Calculated properties

DFT (PBEsol) run on hexagonal molybdenum dinitride (P6₃/mmc, No. 194), external pressure of 20 GPa (remark: without LO-TO splitting) finished: top optical phonon = 1239 cm-1
DFT (PBEsol) run on In6AlSb7 (I-4m2) (remark: without LO-TO splitting) finished: top optical phonon = 299 cm-1
r2SCAN meta-GGA run on tetragonal Ag2 Ge1 Mg1 S4 (P-42m, No. 111) (remark: without LO-TO splitting) finished: top optical phonon = 362 cm-1
PET-MAD-S 1.6 (machine-learned potential) run on Ta2PtAg3 (R-3m) (remark: without LO-TO splitting) finished: top optical phonon = 337 cm-1
r2SCAN meta-GGA run on hexagonal La2O3 (P-3m1), +1.5% uniaxial strain along [1-100], other dimensions held (remark: without LO-TO splitting) finished: top optical phonon = 436 cm-1; vs measured: unstrained La2O3 (P-3m1): highest zone-centre phonon = 408 cm⁻¹ (single crystal, Raman spectroscopy)
DFT (PBEsol) run on rhombohedral Au1 Ca2 N1 (R3m, No. 160) (remark: without LO-TO splitting) finished: top optical phonon = 404 cm-1
HSEsol run on CuGa4AlTe8 (P-42m) (remark: without LO-TO splitting) finished: top optical phonon = 327 cm-1
DFT (PBEsol) run on monoclinic B3 C1 Nb2 Zr4 (C2, No. 5) (remark: without LO-TO splitting) finished: top optical phonon = 620 cm-1
r2SCAN meta-GGA run on tetragonal K1 Li1 Na1 Se4 V1 (I-4, No. 82) (remark: without LO-TO splitting) finished: top optical phonon = 369 cm-1
DFT (PBEsol) run on monoclinic O7 Sn2 Ti2 (C2/m, No. 12) (remark: without LO-TO splitting) finished: top optical phonon = 719 cm-1
r2SCAN meta-GGA run on tetragonal Cr1 Nb5 (P4/mmm, No. 123) (remark: without LO-TO splitting) finished: top optical phonon = 247 cm-1
DFT (PBEsol) run on monoclinic Br4 Ge1 K2 (C2/m, No. 12), +0.5% isotropic strain within the (001) plane (remark: without LO-TO splitting) finished: top optical phonon = 153 cm-1
PET-OMAD-S (machine-learned potential) run on orthorhombic Cs1 P1 S1 Se2 (Immm, No. 71), +1.6% uniaxial deformation along [100], cell otherwise fixed (remark: without LO-TO splitting) finished: top optical phonon = 505 cm-1
PET-MAD-S 1.6 (machine-learned potential) run on V2Ru3Ir3 (P-6m2) (remark: without LO-TO splitting) finished: top optical phonon = 252 cm-1
DFT (PBEsol) run on tetragonal B1 Pt1 Rh2 Sc1 (P4/mmm, No. 123) (remark: without LO-TO splitting) finished: top optical phonon = 636 cm-1
BEEF-vdW run on trigonal Cs1 La1 O8 Se2 (P-3m1, No. 164) (remark: without LO-TO splitting) finished: top optical phonon = 901 cm-1
SevenNet-0 (machine-learned potential) run on LiNO3 (R32) (remark: without LO-TO splitting) finished: top optical phonon = 1346 cm-1; vs measured: LiNO3 (R-3c): highest zone-centre phonon = 1385 cm⁻¹ (single crystal, polarized Raman spectroscopy)
DFT-LDA run on monoclinic K1 Rb1 Sn1 Zn1 (P2₁/m, No. 11) (remark: without LO-TO splitting) finished: top optical phonon = 242 cm-1
MACE-MPA-0 (machine-learned potential) run on monoclinic Au1 Ge1 Te4 (C2/m, No. 12), (010) in-plane biaxial strain of +2.4%, no out-of-plane cell relaxation (remark: without LO-TO splitting) finished: top optical phonon = 161 cm-1
Stillinger-Weber (force field) run on wurtzite CdTe (P63mc), +2% biaxial strain in the (11-20) plane (remark: without LO-TO splitting) finished: top optical phonon = 166 cm-1; vs measured: unstrained CdTe (F-43m): highest zone-centre phonon = 141 cm⁻¹ (Raman scattering)
HSE06 hybrid DFT run on cubic Ga1 Ni1 Ru1 Zn1 (F-43m, No. 216) (remark: without LO-TO splitting) finished: top optical phonon = 235 cm-1
DFT (PBEsol) run on tetragonal Al7 Ru1 (P4/mmm, No. 123) (remark: without LO-TO splitting) finished: top optical phonon = 358 cm-1
DFT (PBEsol) run on TiAsH (F-43m) (remark: without LO-TO splitting) finished: top optical phonon = 318 cm-1
r2SCAN meta-GGA run on TaFe2In (Fm-3m) (remark: without LO-TO splitting) finished: top optical phonon = 276 cm-1